Within DFT-PBEsol, demicheleite-(Cl) (BiSCl) (space group Pnma) is found to have a lattice constant a of 7.701 Å, a lattice constant b of 3.954 Å and a lattice constant c of 10.042 Å. Experiment gives BiSCl (Pnma) a = 7.75, b = 3.994, c = 9.976 Å (powder X-ray diffraction, on the paper's own axes).

YCo3B2 (space group P6/mmm) was studied in BEEF-vdW, where its formation energy equals -0.45 eV/atom.

Within DFT-PBE, Pd2ZrSn (space group Fm-3m) is found to have a lattice constant a of 6.637 Å. Experimentally, it has a = 6.561 Å (cubic MnCu2Al-type full Heusler, 300 K, powder XRD).

CaCu5-type LaNi5 (space group P6/mmm) was studied in BEEF-vdW, where its elastic constant C33 equals 239 GPa, its elastic constant C44 equals 58.4 GPa and its elastic constant C66 equals 45.5 GPa. In experiments on LaNi5 (P6/mmm), the C33 is 230 GPa (hexagonal) and the C44 is 59.9 GPa (hexagonal).

Pd2MnSn (space group Fm-3m) was studied in HSEsol, where its net magnetic moment equals 1.14 μB/atom. Experimentally, it has a saturation moment per atom of 1.06 μB (L21, spontaneous magnetisation at 4.2 or 5 K).

fergusonite LaNbO4 (space group C2/c) was studied in B3LYP (remark: of the electrons alone, at long wavelengths), where its refractive index equals 2.00 and its birefringence equals 0.0485. Experiment gives LaNbO4 (C2/c) a refractive index of 2.187 (fergusonite, single crystal, greatest principal value).

Within BEEF-vdW, TlBiTe2 (space group R-3m) is found to have a volume of 37.8 Å³/atom.

K3CdB5O10 (space group P21/c) (using the r²SCAN-relaxed structure) was studied in PBE0 (remark: it relaxed far from the starting structure), where its computed band gap equals 6.43 eV.

RbFeMo2O8 (space group P-3m1) was studied in RPBE, where its volume equals 20.4 Å³/atom.

Within AM05, Na3Li(SO4)2·6H2O (space group R3c) is found to have a lattice constant a of 8.499 Å and a lattice constant c of 30.570 Å. In experiments on it, a = 8.44, c = 30.19 Å.

monoclinic GaTe (space group C2/m) was studied in DFT-r2SCAN, where its longitudinal speed of sound equals 2.42 km/s, its transverse speed of sound equals 1.44 km/s and its Debye temperature equals 128 K. As measured, it has a Debye temperature of 158 K (monoclinic).

orthorhombic perovskite NdGaO3 was studied in r²SCAN+rVV10, where its formation energy equals -3.01 eV/atom.

AlB2-type TiB2 was studied in optB88-vdW, where its bulk modulus equals 251 GPa. In the lab, it shows a bulk modulus of 251 GPa (298 K, adiabatic).

Within revPBE+D3, Cs2AgSbCl6 double perovskite (space group Fm-3m) is found to have a formation energy of -1.42 eV/atom.

CsTmZnTe3 (space group Cmcm) was studied in DFT-PBEsol, where its lattice constant a equals 4.320 Å, its lattice constant b equals 16.778 Å and its lattice constant c equals 11.399 Å. In the lab, it shows a = 4.347, b = 16.712, c = 11.516 Å (153 K, diffraction, on the paper's own axes).

CsCl-type CsI (space group Pm-3m) was studied in HSE06+D3, where its TO phonon at Γ equals 66.2 cm⁻¹. As measured, it has a zone-centre TO phonon of 62.5 cm⁻¹ (infrared optical spectra).

CsYTe3O8 (space group R-3) was studied in HSE06+D3, where its computed band gap equals 4.67 eV.

Within BLYP, chalcopyrite ZnSiP2 is found to have an elastic constant C33 of 122 GPa, an elastic constant C44 of 67.6 GPa and an elastic constant C66 of 64.7 GPa.

rhombohedral B4C (space group R-3m) was studied in r²SCANh, where its lattice constant a equals 5.624 Å and its lattice constant c equals 12.055 Å. In the lab, B4C (R-3m) shows a = 5.6, c = 12.12 Å (rhombohedral boron carbide, hexagonal axes, X-ray diffraction).

Within r²SCANh, B20 PdGa is found to have a Debye temperature of 327 K.

Y3Fe5O12 garnet (lattice parameters and atomic positions from r2SCAN+U) was studied in PBEsol with its own U and V, where its computed band gap equals 2.70 eV. When it is measured, the band gap is 2.8 eV.

Within r²SCAN+D3, AlB2-type CrB2 (space group P6/mmm) is found to have an isotropic shear modulus of 207 GPa, an isotropic Young's modulus of 480 GPa, an isotropic Poisson's ratio of 0.161, an elastic constant C11 of 636 GPa, an elastic constant C12 of 93.2 GPa and an elastic constant C13 of 73.4 GPa. Experiment gives it a shear modulus of 175 GPa (single crystal, 300 K, rectangular parallelepiped resonance), a Young's modulus of 540 GPa, a Poisson's ratio of 0.206 (single crystal, 300 K, rectangular parallelepiped resonance), a C11 of 583.7 GPa (single crystal, 300 K, rectangular parallelepiped resonance), a C12 of 117.3 GPa (single crystal, 300 K, rectangular parallelepiped resonance) and a C13 of 119.7 GPa (single crystal, 300 K, rectangular parallelepiped resonance).

cubic Y2O3 (space group Ia-3) was studied in DFT-HSE06, where its formation energy equals -3.73 eV/atom. Experimentally, it has a formation enthalpy of -440 kcal/mol (298 K).

Within r²SCANh, Be2SiO4 (space group R-3) is found to have an electronic permittivity of 2.69.

chalcopyrite ZnGeAs2 was studied in r²SCAN+rVV10, where its isotropic shear modulus equals 44.2 GPa, its isotropic Young's modulus equals 110 GPa, its isotropic Poisson's ratio equals 0.247, its elastic constant C11 equals 113 GPa, its elastic constant C12 equals 52.0 GPa and its elastic constant C13 equals 52.9 GPa.

Y5Pb3 (space group P63/mcm) was studied in HSEsol, where its net magnetic moment equals 0.00 μB/atom.

Within HSE06+D3, orthorhombic LaInO3 (space group Pnma) is found to have a computed least direct gap of 4.54 eV.

GdAgGe (space group P-62m) was studied in HSEsol, where its volume equals 20.5 Å³/atom. In experiments on it, the volume is 20.92 Å³/atom (diffraction).

Within DFT-PBE, Heusler Ni2NbAl is found to have a formation energy of -0.44 eV/atom.

Within r²SCAN+rVV10 with independent particles and r²SCAN+rVV10's gap, chalcopyrite CdSnP2 (space group I-42d) (geometry from r2SCAN plus rVV10 nonlocal correlation) (remark: at long wavelengths) is found to have a refractive index of 3.31 and a birefringence of 0.0243. As measured, CdSnP2 (I-42d) has a refractive index of 3.1 (chalcopyrite, at 1600 nm).

Within DFT-PBEsol, Ta4AlC3 MAX phase is found to have a lattice constant a of 3.077 Å and a lattice constant c of 24.485 Å. When it is measured, a = 3.108, c = 24.057 Å (polycrystal, XRD).

Within vdW-DF3-opt2, Mn15Si26 (space group I-42d) is found to have a volume of 11.8 Å³/atom. When it is measured, the volume is 12.18 Å³/atom (diffraction).